Calculated properties

β-tin-type InSb [I-4m2], +1.6% biaxial strain in the (001) plane by PBEsol => volume per atom 27.4 Å^3/atom; vs measured: unstrained InSb (F-43m): volume = 34.12 Å³/atom (diffraction)
beta-gallium nitride by HSE06 => theoretical minimum vertical band gap 2.756 eV; vs measured: band gap = 3.3 eV (zincblende, 0 K, direct)
Al2O6PbSr [P4/mmm] by SCAN => theoretical VBM–CBM gap 0.00 eV
B2 HfPt [Pm-3m] by LDA (remark: doubtful) => average Fermi velocity 6.436 10⁵ m/s
MoS2Se2W [Pm], (001)-plane biaxial strain: +1.5% by GFN1-xTB (tight binding) (remark: doubtful: it relaxed to a cell whose proportions differ from the given one's by over 8%) => directionally averaged hole effective mass (harmonic mean) 0.842 m_e, strain energy 4.827 meV/atom, average in-plane stress (tensile positive) 2.782 GPa
La2Au2GeIn [P3m1], +2% uniaxial strain along [1-100] by PET-OMat-S (machine-learned potential) => strain energy 1.302 meV/atom, σ (uniaxial, tension positive) 0.862 GPa
Ge2N4SiSn [I-4] by PBEsol => volume per atom 13.7 Å^3/atom
zinc-blende GaBi [F-43m] by r2SCAN+D4 => VRH Poisson's ratio 0.275, longitudinal acoustic velocity (polycrystalline average) 3.205 km s⁻¹, aggregate shear-wave velocity V_S 1.787 km s⁻¹, Debye temperature (elastic) 187.3 K
MoSSe3W [P3m1], (0001)-plane biaxial strain: +3% by HSE06@PBE => theoretical minimum vertical band gap 1.452 eV
AlB2N3 [Cmc2_1] by PBE => volume per atom 7.3 Å^3/atom
LiSnSr [P6_3/mmc], (0001)-plane biaxial strain: +0.5% by LDA => volume per atom 26.3 Å^3/atom
Cl4PbSn [C2/m] by rev-vdW-DF2 => cell parameter a 10.76 Å, unit-cell edge length b 4.433 Å, c lattice constant 7.680 Å, ρ_calc 4.367 g/cm^3, average nearest-neighbor distance ⟨d_NN⟩ 2.897 Å, lattice parameter β (conventional cell) 103.8 deg
SrSnHf2O6 [P4/mmm] by MACE-MPA-0 (machine-learned potential) => isotropic shear modulus μ (Hill approximation) 74.97 GPa, polycrystalline Young's modulus (Hill) 195.6 GPa, elastic stiffness constant C11 324.3 GPa, elastic stiffness constant C12 89.64 GPa, elastic stiffness constant C13 87.65 GPa, elastic stiffness constant C33 325.4 GPa
ordered Ag2Sb0.75As0.25 [P4mm] by PBEsol => near-Fermi-level density of states (DOS, window half-width ≈ 0.4 eV) 0.342 states/eV per atom
N6TiV2W3 [Imm2], uniaxially strained by +3% along [001] by PBE => near-Fermi-level density of states (DOS, window half-width ≈ 0.4 eV) 0.380 states/eV per atom, strain energy 14.59 meV/atom, σ (uniaxial, tension positive) 16.02 GPa
GeNi3Pd3Si2 [P-6], (0001)-plane biaxial strain: -3% by SevenNet-0 (machine-learned potential) => volume per atom 12.8 Å^3/atom
4H-SiC [P63mc], +1% uniaxial strain along [11-20] by Tersoff (force field) => min. optical phonon freq. at Γ (imag. as negative) 213.8 1/cm
Fe2Si5 [P4/mmm] by MACE-MPA-0 (machine-learned potential) => volume per atom 13.3 Å^3/atom
Ti [Fm-3m] by SCAN => elastic stiffness constant C44 72.08 GPa
ordered InP0.5Sb0.5 [P3m1] by SevenNet-l3i5 (machine-learned potential) => formation enthalpy -0.13 eV/atom
Cd2MgS3 [P3m1], (0001)-plane biaxial strain: +2.4% by WC => m_e* 0.15 m_e
InLuO7Si2 [C2] by PBEsol => theoretical minimum vertical band gap 3.480 eV
BaO6PbTi2 [P4/mmm] by PBE => volume per atom 12.8 Å^3/atom
Al2AsGa2Sb3 [R3m], uniaxially strained by -0.75% along [0001] by r²SCAN (remark: without LO-TO splitting) => highest optical phonon frequency at Γ 339 1/cm